Calculated properties

Q: What does r²SCAN give for tetragonal hafnium cobalt germanide (HfCoGe) in P4/nmm (remark: without LO-TO splitting)?
A: The highest zone-center phonon frequency is 295 cm-1.

Task: estimate the r²SCAN result for orthorhombic palladium boride (Pd₂B) in Pnnm (+2% [001] uniaxial strain) (remark: without LO-TO splitting).
Answer: highest zone-center phonon frequency 562 cm-1

Q: What does LDA give for rhombohedral tantalum sulfide (TaS₂) in R3̄m (uniaxial [11̄00] strain of -2.4%, laterally clamped) (remark: without LO-TO splitting)?
A: The highest zone-center phonon frequency is 389 cm-1.
In the lab, unstrained TaS2 (2H, P63/mmc) shows a highest zone-centre phonon of 404 cm⁻¹ (single crystal, 300 K, Raman spectroscopy).

Task: estimate the PBEsol result for monoclinic Ag₂MnSiS₃Se in Cm (remark: without LO-TO splitting).
Answer: highest zone-center phonon frequency 478 cm-1

Task: estimate the LDA result for trigonal TiSTe in P3̄m1 (biaxial ε∥ = -3%, (0001) plane) (remark: without LO-TO splitting).
Answer: highest zone-center phonon frequency 395 cm-1

Task: estimate the r²SCAN result for rhombohedral BaMgS₂O₈ in R3̄ (biaxial ε∥ = -1.2%, (101̄0) plane) (remark: without LO-TO splitting).
Answer: highest zone-center phonon frequency 1172 cm-1

Q: What does PBEsol give for CaAsH in P21/m (on the lattice of SrAsH) (remark: without LO-TO splitting)?
A: The highest zone-center phonon frequency is 1875 cm-1.

Q: What does PBEsol give for cubic Zr-Ag-Zn compound ZrAgZn₂ in Fm3̄m (remark: without LO-TO splitting)?
A: The highest zone-center phonon frequency is 215 cm-1.

Q: What does PBEsol give for monoclinic Ba₄SnSiSe₈ in Pm (remark: without LO-TO splitting)?
A: The highest zone-center phonon frequency is 417 cm-1.

Task: estimate the r²SCAN result for monoclinic NaLi₃B₂F₁₀ in C2/m (biaxial ε∥ = +0.5%, (001) plane) (remark: without LO-TO splitting).
Answer: highest zone-center phonon frequency 1094 cm-1

Task: estimate the r²SCAN result for Ca4H6BrCl in C2/m (+1.5% biaxial strain in the (010) plane, other dimensions held) (remark: without LO-TO splitting).
Answer: highest zone-center phonon frequency 1134 cm-1

Task: estimate the r²SCAN result for orthorhombic ordered In₀.₂Al₀.₈P in Imm2 (remark: without LO-TO splitting).
Answer: highest zone-center phonon frequency 451 cm-1

Task: estimate the r²SCAN result for alpha-PbO2-type GeO2 in Pbcn (+3.6% shear strain between [001] and [010]) (remark: without LO-TO splitting).
Answer: highest zone-center phonon frequency 825 cm-1
When unstrained GeO2 (rutile-type, P42/mnm) is measured, the highest zone-centre phonon is 873 cm⁻¹ (300 K, micro-Raman spectroscopy).

Task: estimate the HSE06 result for HgO2 in Pa-3 (at 10 GPa) (remark: without LO-TO splitting).
Answer: highest zone-center phonon frequency 963 cm-1

Task: estimate the PBEsol result for tetragonal Pd-In compound PdIn₂ in I4/mcm (remark: without LO-TO splitting).
Answer: highest zone-center phonon frequency 207 cm-1

Task: estimate the PBEsol result for Sc5Y3N8 in P4mm (remark: without LO-TO splitting).
Answer: highest zone-center phonon frequency 608 cm-1